Computed values

crystal & space group & case & experiment & functional & volume [Å³ per atom] \\
\hline
NaCuC2 & P4/mmm & - & - & DFT (PBEsol) & 16.9 \\
tetragonal AuZr2 & I4/mcm, tetragonal & - & AuZr2 (I4/mmm): volume 20.52 Å³/atom (diffraction) & DFT (r2SCAN) & 21.2 \\
3R-Cl2Zr & R3m, rhombohedral & - & volume 21.33 Å³/atom (diffraction) & PET-OMat-S+D3(BJ) (machine-learned potential) & 21.0 \\
orthorhombic Mo2Nb & Fmmm, orthorhombic & - & - & PET-OMAD-S (machine-learned potential) & 16.0 \\
tetragonal BaPt2Zn2 & I4/mmm, tetragonal & - & - & r2SCAN+SOC & 20.8 \\
rhombohedral Bi2S2Se & R-3m, rhombohedral & - & - & PET-OMat-S+D3(BJ) (machine-learned potential) & 26.6 \\
rhombohedral Ga5InN7Sc & R3m, rhombohedral & - & - & DFT (PBEsol) & 12.3 \\
tetragonal Al3CW8 & P422, tetragonal & - & - & DFT (PBEsol) & 14.2 \\
TiGeO4 & Cmmm & at 15 GPa & - & SCAN+rVV10 & 9.3 \\
tetragonal Al4GeIr5 & P4/mmm, tetragonal & -2% [110] uniaxial strain & - & DFT (PBEsol) & 13.6 \\
tetragonal GaIn2Zr3 & P4/mmm, tetragonal & - & - & OFR2 & 20.4 \\
tetragonal GaHf2Rh & P4/mmm, tetragonal & - & - & r2SCAN+SOC & 17.7 \\
HfO2 & Pca21 & -1% biaxial strain in the (100) plane & unstrained HfO2 (P21/c): volume 11.53 Å³/atom (diffraction) & PET-OMAD-S (machine-learned potential) & 10.8 \\
HfIrCu & Cmcm & -0.75% biaxial strain in the (010) plane & - & hybrid DFT (HSE06) & 16.1 \\
tetragonal ordered CdS0.25Se0.75 & P-4m2, tetragonal & - & - & PET-OMAD-S (machine-learned potential) & 27.3 \\
monoclinic ClNSrZn & Cm, monoclinic & - & - & PET-MAD-S 1.6+D3(BJ) (machine-learned potential) & 17.7 \\
tetragonal Cr5V3 & P4/mmm, tetragonal & - & - & PET-OMat-S (machine-learned potential) & 12.1 \\
orthorhombic PbSeSnTe & Pmm2, orthorhombic & - & - & DFT (LDA) & 30.0 \\
orthorhombic BeS3Zn2 & Imm2, orthorhombic & - & - & DFT (r2SCAN) & 17.7 \\
NiAsTe & P3m1 & - & - & DFT (LDA) & 18.6 \\
AsNO & Cc & - & - & PET-MAD-S 1.6 (machine-learned potential) & 15.1 \\
tetragonal Hf2Si2TaW & P-4m2, tetragonal & - & - & r2SCAN-L & 17.3 \\
tetragonal AgAlGa4S8 & P-42m, tetragonal & - & - & DFT (PBEsol) & 21.1 \\
trigonal AlGa2PSb2 & P3m1, trigonal & - & - & DFT (PBEsol) & 25.9 \\
trigonal Hf3Se2Te4 & P-3m1, trigonal & - & - & r2SCAN+D3(BJ) & 28.8 \\
H2InBr5 & P1 & - & - & PBEsol+D3(BJ) & 25.0 \\
In3AlP3As & Amm2 & +1.2% biaxial strain in the (010) plane & - & DFT (PBEsol) & 25.1 \\
rhombohedral Au2BaNi & R-3m, rhombohedral & - & - & DFT (LDA) & 22.6 \\
tetragonal AuCa2Sn & P4/mmm, tetragonal & - & - & OFR2 & 25.0 \\
trigonal In2NiPd3 & P-3m1, trigonal & - & - & DFT (PBEsol) & 15.6 \\
trigonal ordered Mg1.5Hg0.5PbS3 & P3m1, trigonal & - & - & r2SCAN+rVV10 & 26.6 \\
tetragonal OSSb & I4/mmm, tetragonal & -1% [110] uniaxial strain & - & r2SCAN+D3(BJ)-ATM+SOC & 17.2 \\